Simulation summary

Formula, Space group, Case, Method, Remark, Result, observed
intermetallic Ba2LaPt3Sn3, R32, -, PET-MAD-S 1.6 (machine-learned potential), -, volume per atom 28.1 Å^3/atom, -
Co2TaAl3, Cmmm, -, HISS, -, lowest optical phonon frequency at Γ (imaginary shown as negative) -45.20 cm⁻¹, -
WNbS2Se2, P3m1, -, rVV10, -, volume per atom 20.7 Å^3/atom, -
InSbSe3, Cmc21, +3% uniaxial strain along [100], evGW@r²SCAN, -, calculated energy gap 0.51 eV, unstrained InSbSe3 (Pnma): band gap 0.92 eV (optical measurement)
CsNa2SbO4, I-42m, -, DFT-PBEsol, -, formation enthalpy -1.59 eV/atom, -
Hf3N4, C2/m, -1.5% biaxial strain in the (001) plane, DFT-r2SCAN, -, volume per atom 12.8 Å^3/atom, unstrained Hf3N4 (I-43d): volume 10.75 Å³/atom (diffraction)
magnesium calcium oxide (MgCaO2), R3m, at 4 GPa, CAM-B3LYP, -, calculated energy gap 7.95 eV, -
BeMg3Te2S2, Cm, -, SevenNet-l3i5 (machine-learned potential), -, volume per atom 25.4 Å^3/atom, -
Mg2SiGePSb3, P1, -, DFT-PBEsol, -, effective mass of electrons 0.36 m_e, -
3R-niobium(IV) sulfide, -, -0.5% biaxial strain in the (0001) plane, r²SCAN+D3(BJ), without LO-TO splitting, highest phonon wavenumber at q = 0 (without LO–TO splitting) 393 cm⁻¹, "unstrained NbS2 (3-layer polytype, R3m): highest zone-centre phonon 450 cm⁻¹ (Raman spectroscopy)"
VSSe, P3m1, -, r²SCAN+rVV10, -, magnetization M 0.32 Bohr magnetons per atom, -
Sr2BN2I, R-3m, -, DFT-PBEsol, doubtful, directional harmonic mean hole mass ⟨1/mh*⟩⁻¹ 3.021 m_e, -
scandium indium nitride (Sc3InN4), P4/mmm, "+1.5% uniaxial strain along [001], other dimensions held", TASK, -, calculated energy gap 1.20 eV, -
scandium sulfide (ScS2), C2/m, on the lattice of LuS2, DFT-PBEsol, -, lowest optical phonon frequency at Γ (imaginary shown as negative) 108.7 cm⁻¹; average ε∞ 8.892; directionally averaged long-wavelength refractive index 2.982, -
intermetallic Pd2AuZn3, P4/mmm, +1% biaxial strain in the (001) plane, revTPSS, -, N(E) within ~0.2 eV of EF 0.318 states/eV per atom, -
Mg2La3In, P4/mmm, -, SevenNet-0 (machine-learned potential), -, elastic stiffness constant C44 16.86 GPa; isotropic Poisson ratio (VRH) 0.392; polycrystalline longitudinal sound velocity 3.186 km s⁻¹; transverse sound velocity vt of the polycrystalline aggregate 1.341 km s⁻¹; ΘD (elastic) 143.5 K, -